Simulation summary

Crystal, Symmetry, System, Functional, Remark, Result, measured
rock-salt SrTe, -, -, PBEsol0, -, calculated smallest direct gap 3.863 eV, smallest direct gap 3.6 eV (optical spectroscopy)
LiN2P, "I-42d, No. 122", under uniaxial strain of -1% in the [100] direction, GGA-PBEsol, -, mean electron effective mass 0.44 m_e, -
HgF2, Fm-3m, -, PET-OMAD-S (machine-learned potential), -, lowest optical phonon at the zone centre (negative if imaginary) 181.6 cm⁻¹, -
B2 AgSc, "Pm-3m, No. 221", -, GGA-PBEsol, -, phonon-limited resistivity at 300 K 22 μΩ cm, -
ordered Hf0.75Zr0.25N, "Pm-3m, No. 221", -, LDA (VWN), -, density of states within about 0.2 eV of the Fermi level 0.311 states/eV per atom, -
AuBaFS, "P4/nmm, No. 129", -, GGA-PBEsol, without LO-TO splitting, highest zone-center phonon frequency 280 cm-1, -
CN2Zr3, "P-3m1, No. 164", -, GGA-PBEsol, -, density of states within about 0.2 eV of the Fermi level 0.298 states/eV per atom, -
cubic Li2S, -, -, GGA-PBEsol, -, lowest optical phonon at the zone centre (negative if imaginary) 338.0 cm⁻¹; mean lattice thermal conductivity at 300 K 13.44 W/(m K); mean lattice thermal conductivity at 300 K with a single isotope of each element 14.01 W/(m K), -
wurtzite CdTe, "P63mc, No. 186", -, PBE+D3, -, volume 35 Å³/atom, CdTe (F-43m): volume 34.01 Å³/atom (diffraction)
La3LuS4, "Pm-3m, No. 221", -, GGA-PBEsol, -, volume 23 Å³/atom, -
N3Ta2V, "P-6m2, No. 187", -, GGA-PBEsol, -, shear modulus (Hill average) 253.8 GPa; Young's modulus (Hill average) 614.3 GPa; elastic constant C11 655.1 GPa; elastic constant C12 202.4 GPa; elastic constant C13 151.2 GPa; elastic constant C33 875.3 GPa, -
BaBi2Mg2, "P-3m1, No. 164", -, HSE06@PBE, -, calculated smallest direct gap 1.207 eV, -